Calculations on LaOBiS2 (P4/nmm) with PBE+D3(BJ) yield a calculated smallest direct gap of 0.893 eV. In experiments on it, the band gap is 1.1 eV (layered BiS2-type, ceramic, 300 K, ultraviolet photoemission).

Calculations on actinium(III) iodide (P63/m, #176) with HSE06 hybrid DFT yield a calculated smallest direct gap of 3.748 eV.

With r2SCAN+rVV10, we obtain for SrSnBr4 (P4/nmm) a calculated smallest direct gap of 3.146 eV.

Calculations on Br3Cs2F3In2 (R3m, #160) with HSE06 hybrid DFT yield a calculated smallest direct gap of 3.675 eV.

With DFT (PBEsol), we obtain for TiGe2O6 (C2) (+0.75% biaxial strain in the (001) plane) a calculated smallest direct gap of 4.247 eV.

Calculations on cubic barium metatitanate (+2.4% biaxial strain in the (111) plane, other dimensions held) with DFT (PBE) yield a calculated smallest direct gap of 1.702 eV. Experiment gives unstrained BaTiO3 (Pm-3m) a band gap of 3.41 eV (thermal gap from high-temperature equilibrium conductivity (above 600 C), conductivity minimum vs PO2).

With GW (G₀W₀@PBEsol), we obtain for In4P3As (Pm) a calculated smallest direct gap of 0.785 eV.

With DFT (PBEsol), we obtain for Al3As2Sb (P3m1, #156) a calculated smallest direct gap of 0.647 eV.

With DFT (PBEsol), we obtain for Zn2STe (P-4m2) (-1% biaxial strain in the (001) plane) a calculated smallest direct gap of 0.849 eV.

With DFT (PBE), we obtain for a sheet of Sb6STe8 a calculated smallest direct gap of 0.844 eV.

With HSE06@PBE, we obtain for a sheet of ordered GaTe0.5Se0.5 a calculated smallest direct gap of 1.944 eV.

Calculations on iron diboride (Pnma, #62) with GW (G₀W₀@PBE) yield a calculated smallest direct gap of 0.758 eV.

Calculations on Mg2PbSeTe2 (Imm2, #44) (+1% uniaxial strain along [010]) with BLYP+D3 yield a calculated smallest direct gap of 1.866 eV.

Calculations on LaNaO6Sn2 (Fm-3m, #225) (at 10 GPa) with r2SCAN0 yield a calculated smallest direct gap of 5.537 eV.

With HSE06@PBE, we obtain for ZnSiO3 (Ibam) a calculated smallest direct gap of 5.581 eV.

With HSE06@PBE, we obtain for Sr2SnS4 (Ama2) a calculated smallest direct gap of 3.572 eV.

Calculations on AlGa2N3 (P3m1, #156) with GW (G₀W₀@LDA) yield a calculated smallest direct gap of 3.681 eV. In the lab, AlGa2N3 (alloy, P63mc) shows a band gap of 4.09 eV (film, photoluminescence peak).

Calculations on wurtzite GaSb (P63mc) (-1.5% uniaxial strain along [11-20]) with r2SCAN meta-GGA (remark: doubtful: the cell may not be fully relaxed) yield a calculated smallest direct gap of 0.414 eV. Experiment gives GaSb (P63mc) a band gap of 0.84 eV (nanostructure, monochromated valence EELS onset).

Calculations on SnGeSi4O12 (C2) (-1% biaxial strain in the (001) plane) with HSE06@PBE yield a calculated smallest direct gap of 5.561 eV.

Calculations on TlInSe2 (I4/mcm) with GW (G₀W₀@PBE) yield a calculated smallest direct gap of 0.939 eV. Experimentally, it has a smallest direct gap of 1.36 eV (TlSe type, single crystal, forbidden direct transition fit, optical absorption).

Calculations on titanium(IV) oxide (anatase) with DFT (PBE) yield a calculated smallest direct gap of 2.424 eV. Experiment gives it a smallest direct gap of 3.98 eV (anatase, experiment quoted from earlier work).

With HSE06@PBE, we obtain for Al3N8Ta3 (Pm, #6) (+1.5% biaxial strain in the (001) plane) a calculated smallest direct gap of 3.849 eV.

Calculations on InGaSeTe (Ima2) (-3.6% biaxial strain in the (001) plane) with HSE06 hybrid DFT yield a calculated smallest direct gap of 0.645 eV.

With HSE06@PBE, we obtain for GeMg2N4Sn (Pc, #7) (+2% biaxial strain in the (001) plane, other dimensions held) a calculated smallest direct gap of 2.525 eV.